Computed values

- Cs<sub>2</sub>MgBr<sub>4</sub> (100) surface (space group I4/mmm), 10.7 Å thick film: SCAN+rVV10 electron affinity 1.64 eV
- Os<sub>4</sub>SiGe<sub>3</sub> (space group R3): PBEsol onset of strong absorption (10 per μm) 0.864 eV, reflectance at 589 nm 50.04 %, refractive index at 589 nm 4.685, extinction coefficient at 589 nm 2.278, refractive index at 193 nm 2.862, extinction coefficient at 193 nm 2.987
- YAgSe<sub>2</sub> (001) surface (space group P2<sub>1</sub>2<sub>1</sub>2<sub>1</sub>), 20.4 Å thick film: HSE03 ionization potential 6.28 eV
- Cd6SSe2Te3 (space group C222), neutral F interstitial, 24-atom cell, from the pure elements: PBEsol formation energy -2.06 eV
- In4Ga4SSe7 (space group Cm), neutral S-on-In antisite (site 3 of 4), 48-atom cell: LDA (remark: doubtful) net spin moment of the cell 0.000 μB, largest spin moment on one atom 0.000 μB
- SiGeBi<sub>2</sub>Te<sub>6</sub> (space group P31m): r²SCAN+D3(BJ) electron effective mass 0.21 m_e
- WPd<sub>2</sub> (100) surface (space group Immm), 5.5 Å thick film: r²SCAN+SOC calculated band gap 0.00 eV
- Li<sub>2</sub>Ba<sub>2</sub>SbBi (space group P-6m2): r2SCAN electron effective mass 0.36 m_e
- Mg<sub>3</sub>Y<sub>4</sub>Bi (11-20) surface (space group R-3m), 8.0 Å thick film: PBEsol work function 3.62 eV
- La<sub>2</sub>AgCu<sub>3</sub>Al<sub>4</sub> (space group P-4m2), neutral La on the Al site (site 1 of 3), supercell size: 30 atoms, reference: pure elements: MS-B86bl (remark: doubtful: it includes the strain energy of another functional's geometry) formation energy 1.65 eV
- YCuSb<sub>2</sub> (space group P4/nmm): r²SCAN+rVV10 density of states within about 0.2 eV of the Fermi level 0.293 states/eV per atom
- full-Heusler TiRu<sub>2</sub>Si: HISS+SOC calculated band gap 0.97 eV [expt.: band gap = 0.24 eV (polycrystal)]
- Ti3Mo2Al (space group P4/mmm), neutral Ti-on-Mo antisite, 24-atom cell: PBEsol density of states within about 0.4 eV of the Fermi level 1.001 states/eV per atom
- Ca<sub>3</sub>ScCu<sub>3</sub>Au (space group I4/mmm): r2SCAN formation energy -0.25 eV/atom
- Ti<sub>6</sub>Pb<sub>2</sub>O (10-10) surface (space group P-3m1), 20.6 Å thick film: PBEsol work function 4.07 eV
- Ba<sub>3</sub>SrPt<sub>8</sub>Ge<sub>2</sub>Sb<sub>6</sub> (space group Fmm2): SevenNet-l3i5 (machine-learned potential) (remark: doubtful: the cell and its end members may not have kept one structure) energy of mixing from Ba2Pt4GeSb3 and Sr2Pt4GeSb3 in the P-4m2 structure -1.751 meV/atom